Computed values

[PBEsol] Al5P2AsSb2 [Imm2], (100) surface, 6.1 Å film: calculated band gap E_g = 0.00 eV
[r2SCAN+D3(BJ)-ATM] (010)-oriented Bi2ClS4Sc surface [C2/m, no. 12], 7.8 Å film: conduction band minimum below the vacuum level = 4.48 eV
[PBEsol] AuCuSn2 [P-3m1, no. 164]: formation energy from the elements = -0.15 eV atom⁻¹
[r2SCAN+rVV10] CrN4Ti3 [Pmmm, no. 47], Mn substitutional on Ti (MnTi) (site 2 of 2), 1 in 12: electronic density of states near the Fermi level (within about 0.4 eV) = 0.359 states/eV per atom, spin polarization P close to the Fermi level = -7.01 %, total spin magnetic moment of the cell = 13.04 μ_B, maximum spin magnetic moment on a single atom = 3.793 μ_B
[r2SCAN] BaClN3 [P21/m, no. 11]: mean atomic volume = 19.4 A^3/atom
[revTPSS] MgTe [P42/mnm]: mean atomic volume = 35.6 A^3/atom; vs lab value: MgTe (P63mc): volume 32.42 Å³/atom (diffraction)
[PET-OMat-S (machine-learned potential)] AuFe2Hf5 [I4/mcm, no. 140], neutral Fe monovacancy (VFe), 32-atom cell, from the pure elements: formation energy = 1.53 eV
[r2SCAN] CuSScSe2Sr [Cmcm, no. 63]: average electron effective mass = 0.63 m_0
[MACE-MPA-0 (machine-learned potential)] (110)-oriented PdRh2Ti3 surface [P4/mmm, no. 123], 6.1 Å film: E_surf = 1.81 J m⁻²
[AM05] Sr2AlGeP [P21/m]: calculated band gap E_g = 0.18 eV
[WC] ordered InP0.5As0.5 [Pmm2, no. 25], neutral In monovacancy (VIn) (site 1 of 5), 32-atom cell: calculated HOMO-LUMO gap = 0.000 eV
[AM05] Cs2PSe5 [P-1, no. 2], neutral Se monovacancy (VSe) (site 5 of 5), 32-atom cell, from the pure elements (remark: doubtful: it includes the strain energy of another functional's geometry): formation energy = 0.29 eV
[TM] Ge5Si [P-62m, no. 189] (remark: doubtful: it includes the strain energy of another functional's geometry): formation energy from the elements = 0.03 eV atom⁻¹
[PET-MAD-S 1.6 (machine-learned potential)] Ru4Ti3Zn [R-3m, no. 166]: lowest zone-center optical phonon frequency (negative if imaginary) = 132.4 cm^-1
[r2SCAN+SOC] (010)-oriented ordered Ge2.5Si1.5C surface [Imm2, no. 44], 5.4 Å film: vacuum work function = 4.74 eV
[PBEsol] CaPdZn11 [P-1], neutral Zn vacancy (site 6 of 7), 26-atom cell: electronic density of states near the Fermi level (within about 0.4 eV) = 0.336 states/eV per atom
[rVV10] platinum diselenide (PtSe2) [R-3m, no. 166], isolated sheet, 1 layer: conduction band minimum below the vacuum level = 4.56 eV
[BEEF-vdW] As6BGa5 [P1, no. 1], Si substitutional on As (SiAs) (site 5 of 6), 1 in 24: calculated maximum gap around the Fermi energy = 0.436 eV, calculated HOMO-LUMO gap = 0.000 eV
[AM05] Cs2ScCl5 [P4/mmm]: calculated maximum gap around the Fermi energy = 3.418 eV, calculated HOMO-LUMO gap = 3.418 eV
[r2SCAN+rVV10] Pd2NiAu [P4/mmm]: electronic density of states near the Fermi level (within about 0.2 eV) = 0.739 states/eV per atom, average electron speed at the Fermi level = 3.879 10⁵ m/s, spin polarization P close to the Fermi level = -66.03 %, maximum spin magnetic moment on a single atom = 1.106 μ_B
[HSE06] AlMn2 [I4/mmm, no. 139], Mg substitutional on Mn (MgMn), 1 in 18 (remark: doubtful: the k-mesh, or the interpolation on it, may be too coarse): electronic density of states near the Fermi level (within about 0.4 eV) = 0.509 states/eV per atom
[PBEsol] KRbCo4Se4 [Cmmm]: theoretical density = 5.803 g/cm^3, average nearest-neighbour interatomic distance = 2.522 Å, a-axis lattice constant = 5.385 Å, cell parameter along the b axis = 13.34 Å, unit-cell edge length c = 5.386 Å, average bond length from Rb to its 20 closest atoms = 3.647 Å
[PBEsol] (110)-oriented Ca2CuLa surface [P4mm, no. 99], 10.2 Å film: E_surf = 0.65 J m⁻²
[PET-OMat-S (machine-learned potential)] Sc5Si3 [P63/mcm, no. 193], Fe substitutional on Si (FeSi), 1 in 12: energy of substitution = 2.33 eV